First-principles data

tetragonal CuInO2 (space group P4mm, No. 99) by DFT-LDA -> volume per atom 11.4 Å^3/atom [lab value: CuInO2 (R-3m): volume = 13.60 Å³/atom (diffraction)]
B2 CoFe (space group Pm-3m), at 12 GPa by rSCAN -> magnetic moment per atom 2.37 μ_B/atom [lab value: CoFe (Pm-3m) at ambient pressure: saturation moment per atom = 2.5 μB (0 K)]
tetragonal ordered HgS0.5Se0.5 (space group P-4m2, No. 115), +1% biaxial strain in the (001) plane, other dimensions held by MACE-MPA-0 (machine-learned potential) (remark: without LO-TO splitting) -> top zone-centre optical mode 197 cm^-1
tetragonal ordered GaP0.8As0.2 (space group I-4, No. 82) by DFT (PBEsol) -> ρ 4.417 g cm⁻³, average nearest-neighbor distance ⟨dNN⟩ 2.363 Å, length of lattice vector a 8.666 Å, lattice parameter c 5.481 Å, average Ga-site bond length (4 nearest neighbors) 2.374 Å
tetragonal HfMoS4 (space group P-4m2, No. 115), on the lattice of HfZrS4 by DFT (PBEsol) -> maximum local spin moment 1.531 μ_B
monoclinic ordered Hf0.75Ti0.25O2 (space group P2/m, No. 10) by DFT (PBEsol) -> calculated VBM–CBM gap 2.34 eV
tetragonal FeMnNi6 (space group P4/mmm, No. 123) by DFT (PBE) -> electronic density of states near the Fermi level (within about 0.2 eV) 0.700 states/eV per atom, spin polarization P close to the Fermi level -42.05 %, maximum local spin moment 3.291 μ_B
tetragonal ordered AuCl0.5I0.5 (space group P4mm, No. 99) by PBE+D3(BJ) -> ρ 9.188 g cm⁻³, average nearest-neighbor distance ⟨dNN⟩ 2.823 Å, length of lattice vector a 4.069 Å, lattice parameter c 6.073 Å, average Au-site bond length (8 nearest neighbors) 2.857 Å
monoclinic NiO4W (space group P2/c, No. 13), -1% biaxial strain in the (100) plane by DFT (PBEsol) -> volume per atom 10.3 Å^3/atom [lab value: unstrained NiO4W (P2/c): volume = 10.65 Å³/atom (diffraction)]
trigonal SZn (space group P3m1, No. 156), -3.6% biaxial strain in the (0001) plane by r2SCAN meta-GGA -> (0001) out-of-plane strain 2.329 %
rhombohedral AgCl2Na (space group R-3m, No. 166) by PBE+D3(BJ) -> volume per atom 21.5 Å^3/atom
monoclinic Ag5CuSn2 (space group Pm, No. 6), -1% uniaxial strain along [001] by PET-MAD-S 1.6 (machine-learned potential) -> volume per atom 18.0 Å^3/atom
SrAl2HfO6 (space group Imm2), -1.6% biaxial strain in the (001) plane by DFT (PBE) -> electron band mass 1.18 m_0
CuPt-ordered Al0.5Ga0.5As by DFT-LDA -> calculated VBM–CBM gap 0.51 eV
rhombohedral C7Mo2Si5 (space group R3m, No. 160), at 4 GPa by DFT (PBE) -> electronic density of states near the Fermi level (within about 0.4 eV) 0.263 states/eV per atom
trigonal ordered Sc0.5Ga0.5N (space group P3m1, No. 156) by DFT (PBEsol) -> length of lattice vector a 3.334 Å, lattice parameter c 10.62 Å, ρ 4.636 g cm⁻³, average nearest-neighbor distance ⟨dNN⟩ 1.994 Å